With RPA@r2SCAN, we obtain for cubic Zr3NbN4 [Pm-3m] (remark: doubtful: the cell and its end members may not have kept one structure) a mixing enthalpy with respect to Fm-3m ZrN and Fm-3m NbN of 2.760 meV/atom.
Calculations on tetragonal Cs2SnClBr5 [I4mm] with TASK (remark: doubtful) yield a direction-averaged hole mass mh (harmonic mean) of 1.665 m₀.
With DFT-PBEsol, we obtain for tetragonal Zn2GeO4 (zinc germanate) [I-42m] a volume per atom of 13.1 Å3/atom. Measurements on Zn2GeO4 (R-3) find a volume of 13.41 Å³/atom (diffraction).
With DD-r2SCANH, we obtain for β′-molybdenum trioxide ((001) plane strained biaxially by +1%) a theoretical minimum direct band gap of 2.794 eV. In experiments on MoO3 (orthorhombic alpha-MoO3, Pnma), the smallest direct gap is 3.2 eV (nanostructure, diffuse reflectance spectroscopy).
Calculations on orthorhombic CuPSe [Pnma] with DFT-PBEsol yield a bulk elastic modulus of 80 GPa.
With DFT-HSE06, we obtain for Sn4RuP4 [P1] a theoretical E_gap of 1.34 eV.
Calculations on Ta3Cr [P4/mmm] (-1% biaxial strain in the (100) plane) with DFT-PBEsol yield a volume per atom of 15.9 Å3/atom.
Calculations on cubic LiHfPdGa [F-43m] with DFT (LDA) (remark: without LO-TO splitting) yield an ω_max(Γ) of 408 cm^-1.
Calculations on monoclinic MgZnCd2Te4 [Cm] with PET-MAD-S 1.6 (machine-learned potential) yield a volume per atom of 33.0 Å3/atom.
With DFT-PBEsol, we obtain for rhombohedral Li2SnGeBr6 [R3] a volume per atom of 27.3 Å3/atom.
Calculations on TaVN2 [P321] with SG4 yield a theoretical E_gap of 0.00 eV.
With DFT-PBEsol, we obtain for In5N2As3 [R3m] (at 3 GPa) a density of electronic states g(E) within roughly 0.2 eV on either side of the Fermi level of 0.108 states/eV per atom.
Calculations on monoclinic Mo2WRu3Ni6 [C2/m] ((001) plane strained biaxially by -1.2%) with DFT-r2SCAN yield a volume per atom of 12.3 Å3/atom.
Calculations on tetragonal Ag2ScSn [P4/mmm] with rSCAN yield a ΔHf of -0.29 eV per atom.
With optB88-vdW, we obtain for cubic NbCoNiAl [F-43m] (uniaxial [111] strain of +2%) a density of electronic states g(E) within roughly 0.2 eV on either side of the Fermi level of 1.001 states/eV per atom, an average electron speed at the Fermi level of 2.136 10⁵ m/s, a near-EF spin polarization of -24.74 % and a maximum spin magnetic moment on a single atom of 0.547 μ_B.
Calculations on CaYPd6Au4 [Immm] with optB86b-vdW yield a density of electronic states g(E) within roughly 0.4 eV on either side of the Fermi level of 0.523 states/eV per atom.